Simulation summary

Within MACE-MPA-0 (machine-learned potential), Sr2ZrRuO6 [I4/m] (ε_biax = +2.4% in the (001) plane) is found to have a mean atomic volume of 14 Å^3/atom. GeO [Cmce] was studied in DFT-LDA, where its mean atomic volume equals 14 Å^3/atom. Mn3Co2NiGe6 [Cmmm] was studied in GGA-PBEsol, where its mean atomic volume equals 14 Å^3/atom. CdS [P63/mmc] was studied in GGA-PBEsol, where its mean atomic volume equals 20 Å^3/atom. In experiments on CdS (F-43m), the volume is 24.81 Å³/atom (diffraction). Within GFN1-xTB (tight binding), BN [P-6m2] (+1.5% biaxial strain in the (0001) plane) is found to have a mean atomic volume of 10 Å^3/atom. Measurements on unstrained BN (F-43m) find a volume of 5.91 Å³/atom (diffraction). Within r²SCAN, InGaSb2 [P3m1] is found to have a mean atomic volume of 32 Å^3/atom. Within GGA-PBEsol, AlIn3AsSb3 [R3m] is found to have a mean atomic volume of 31 Å^3/atom. Within SevenNet-0 (machine-learned potential), Co3Fe [Pm-3m] is found to have a mean atomic volume of 11 Å^3/atom. Within GGA-PBEsol, Li4SnSiP4 [Amm2] (at 6 GPa) is found to have a mean atomic volume of 16 Å^3/atom. Within MACE-MPA-0 (machine-learned potential), Ag2In [Cm] (+1.2% biaxial strain in the (001) plane) is found to have a mean atomic volume of 20 Å^3/atom. mixed-valence perovskite CsAuCl3 was studied in r²SCAN, where its mean atomic volume equals 31 Å^3/atom. Measurements on it find a volume of 30.49 Å³/atom (diffraction). Within rev-vdW-DF2, ScGe2SbTe5 [P3m1] (under uniaxial strain of -1% in the [1-100] direction) is found to have a mean atomic volume of 29 Å^3/atom. Hf2ZrNiSi4 [Pm] was studied in r²SCAN+rVV10, where its mean atomic volume equals 16 Å^3/atom. Au3Ag2In2Sb3 [Pm] was studied in r²SCAN, where its mean atomic volume equals 23 Å^3/atom. Within GGA-PBEsol, GeSi3 [Cm] (+0.5% uniaxial strain along [100]) is found to have a mean atomic volume of 21 Å^3/atom. cubic spinel ZnIn2O4 was studied in WC, where its mean atomic volume equals 13 Å^3/atom. Within PET-MAD-S 1.6 (machine-learned potential), ZrCo6Ge6 [P6/mmm] (ε_biax = +3% in the (0001) plane) is found to have a mean atomic volume of 14 Å^3/atom. Experiment gives unstrained ZrCo6Ge6 (P6/mmm) a volume of 13.32 Å³/atom (diffraction). Na3AgO [Pm-3m] was studied in MACE-MPA-0 (machine-learned potential), where its mean atomic volume equals 21 Å^3/atom. Within GGA-PBE, Na5CoSO2 [P4/mmm] (-0.5% biaxial strain in the (001) plane) is found to have a mean atomic volume of 19 Å^3/atom. Measurements on unstrained Na5CoSO2 (P4/mmm) find a volume of 18.92 Å³/atom (diffraction). Within PET-MAD-S 1.6 (machine-learned potential), Ag2PbO2 [C2/c] is found to have a mean atomic volume of 18 Å^3/atom. In experiments on it, the volume is 17.34 Å³/atom (diffraction). Within GGA-PBEsol, ScVAs2 [R-3m] (ε_biax = -1.6% in the (0001) plane) is found to have a mean atomic volume of 17 Å^3/atom. cubic CsO4Cl [F-43m] (-0.5% uniaxial strain along [110]) was studied in DFT-LDA, where its mean atomic volume equals 18 Å^3/atom. As measured, unstrained CsO4Cl (F-43m) has a volume of 21.01 Å³/atom (diffraction). VRhCd2 [Fm-3m] was studied in GGA-PBE (remark: doubtful), where its mean atomic volume equals 17 Å^3/atom. Na3Fe3PdO8 [R-3m] was studied in GGA-PBEsol (remark: not the ground state; doubtful: the cells may be in different spin or electronic states, so their differences needn't come from the stated change), where its mean atomic volume equals 11 Å^3/atom.